Calculations on Cs2W3O9(TeO3) (P63) with RPBE (remark: it relaxed far from the starting structure) yield a calculated energy gap of 2.97 eV.
Calculations on lithium iodide (Fm-3m) with PBE0 yield a total (electronic + ionic) dielectric constant of 21.2. In experiments on it, the static permittivity is 16.85.
Calculations on cubic cesium sodium iron chloride (geometry from r2SCAN+U with rVV10 dispersion) with HISS yield a calculated energy gap of 3.89 eV. Experiment gives Cs2NaFeCl6 (Fm-3m) a band gap of 2.07 eV.
With HSE06 hybrid DFT, we obtain for 3R-LaCuO2 a calculated energy gap of 3.91 eV.